Simulation summary

At the DFT (PBEsol) level, AlSb [F-43m] (-1.6% uniaxial strain along [110]) shows a V/N of 28.9 Å³ per atom. Experimentally, unstrained AlSb (F-43m) has a volume of 28.86 Å³/atom (diffraction). At the r2SCAN meta-GGA level, Li4AlGa3O8 [P1] shows a V/N of 10.6 Å³ per atom. At the non-SCC DFTB (tight binding) level, beta-quartz SiO2 (-3% biaxial strain in the (11-20) plane) shows a V/N of 12.7 Å³ per atom. Measurements on unstrained SiO2 (P6222) find a volume of 13.23 Å³/atom (diffraction). At the MACE-MPA-0 (machine-learned potential) level, PdPtGeSi [Pm] shows a V/N of 15.8 Å³ per atom. At the DFT (PBE) level, ErCo4As12 [Im-3] shows a V/N of 17.2 Å³ per atom. At the DFT-LDA level, chalcopyrite CuGaS2 [I-42d] shows a V/N of 17.9 Å³ per atom. Experiment gives it a volume of 18.75 Å³/atom (diffraction). According to DFT (PBEsol), InN [P-6m2] has a V/N of 13.0 Å³ per atom. In experiments on InN (P63mc), the volume is 15.39 Å³/atom (diffraction). At the PET-OMat-S (machine-learned potential) level, MoN [P63/mmc] (+1.5% biaxial strain in the (0001) plane) shows a V/N of 10.3 Å³ per atom. Measurements on unstrained MoN (P63mc) find a volume of 10.01 Å³/atom (diffraction). At the AM05 level, ordered Cd0.5Zn0.5Se [R3m] shows a V/N of 25.5 Å³ per atom. According to PET-OMAD-S (machine-learned potential), C3Si [P-4m2] (+1% biaxial strain in the (001) plane) has a V/N of 8.1 Å³ per atom. At the r2SCAN meta-GGA level, rock-salt LuBi [Fm-3m] shows a V/N of 29.9 Å³ per atom. According to PET-MAD-S 1.6 (machine-learned potential), ordered Hf0.8Zr0.2N [R-3m] has a V/N of 11.7 Å³ per atom.